Computed values

- Ti<sub>2</sub>MoSn (space group Ama2): AM05 electronic density of states near the Fermi level (within about 0.2 eV) 1.379 states/eV per atom
- SrMg<sub>2</sub>Zn<sub>2</sub> (space group C2/m): r2SCAN E<sub>form</sub> -0.15 eV/atom
- WAl<sub>5</sub> (space group R32), under uniaxial strain of +3.6% in the [1-100] direction, other dimensions fixed: HISS frequency of the lowest Γ-point optical mode (negative values denote imaginary frequencies) 148.1 1/cm
- dilithium oxide (space group P4<sub>2</sub>/mnm): PET-MAD-S 1.6 (machine-learned potential) (remark: without LO-TO splitting) ω<sub>max</sub>(Γ) 735 1/cm; vs measured: Li2O (antifluorite, Fm-3m): highest zone-centre phonon = 520 cm⁻¹ (powder, Raman spectroscopy)